First-principles data

Na3CuI4 (R-3m) by PBE+D3(BJ) => volume 29.6 Å³/atom
B32 sodium thallide by DFT (PBE) => volume 28.3 Å³/atom; vs experiment: volume 26.19 Å³/atom (diffraction)
rutile germanium dioxide by revTPSS => volume 9.3 Å³/atom; vs experiment: volume 9.26 Å³/atom (diffraction)
L12 Fe₃Ga by DFT (PBE) => volume 12.2 Å³/atom; vs experiment: volume 12.67 Å³/atom (diffraction)
Ba2 Nb1 O6 Sn1 (P4/mmm), at 5 gigapascals by DFT (PBEsol) => volume 13.6 Å³/atom
nickel (Ni) (Fm3̄m) by DFT (PBE) => volume 10.9 Å³/atom; vs experiment: volume 10.94 Å³/atom (293 K, diffraction)
SiGe (P3m1) by PET-OMat-S (machine-learned potential) => volume 22.0 Å³/atom
Pb1 S1 Se1 Sn1 (Pmm2), -2.25% (001) biaxial strain by r2SCAN meta-GGA => volume 26.9 Å³/atom
Sr2HfZrO6 (P4/mmm) by DFT (PBEsol) => volume 13.9 Å³/atom
Al1 Se3 Y1 (Pm3̄m), at 2.5 gigapascals by DFT (PBEsol) => volume 21.9 Å³/atom
rubidium hydrogen sulfate (RbHSO₄) (P2₁/c) by DFT (PBEsol) => volume 14.6 Å³/atom
N1 Si1 V1 Zr1 (R3m) by DFT-LDA => volume 12.9 Å³/atom
ordered Ga₀.₂₅In₀.₇₅N (Pm), +2% (001) biaxial strain by PET-MAD-S 1.6 (machine-learned potential) => volume 14.8 Å³/atom
spinel CdIn2O4 (Fd-3m), +2.25% biaxial strain in the (110) plane by PET-OMat-S (machine-learned potential) => volume 14.9 Å³/atom; vs experiment: unstrained CdIn2O4 (Fd-3m): volume 13.75 Å³/atom (diffraction)
Mo1 O5 W1 (Amm2), -1% (100) biaxial strain by DFT (PBE) => volume 13.2 Å³/atom
Al4 In2 N3 Sb3 (P3m1), at 2 gigapascals by rVV10+SOC => volume 19.1 Å³/atom
Nb1 O3 Sr1 (P4/mbm), uniaxially strained by +0.8% along [001] by DFT-LDA => volume 12.6 Å³/atom; vs experiment: unstrained Nb1 O3 Sr1 (Pnma): volume 13.07 Å³/atom (diffraction)
PbFCl (F-43m) by DFT-LDA => volume 21.9 Å³/atom; vs experiment: PbFCl (P4/nmm): volume 20.40 Å³/atom (diffraction)
YGa6 (Pm-3m) by WC => volume 29.0 Å³/atom; vs experiment: YGa6 (P4/nbm): volume 19.07 Å³/atom (diffraction)
rock-salt boron phosphide by optB88-vdW => volume 10.3 Å³/atom; vs experiment: BP (F-43m): volume 11.77 Å³/atom (diffraction)
Co2 Cu1 Fe2 Ni7 (P4̄m2) by MACE-MPA-0 (machine-learned potential) => volume 11.2 Å³/atom
HfTi4Se10 (P-3m1), -2.4% biaxial strain in the (0001) plane by PBE+D3(BJ) => volume 20.4 Å³/atom
Au1 Ga3 (Pm3̄n) by DFT (PBEsol) => volume 17.5 Å³/atom
Br1 Cl5 Cs2 Tl2 (I4mm), uniaxially strained by -2.4% along [100] by PET-OMAD-S (machine-learned potential) => volume 34.3 Å³/atom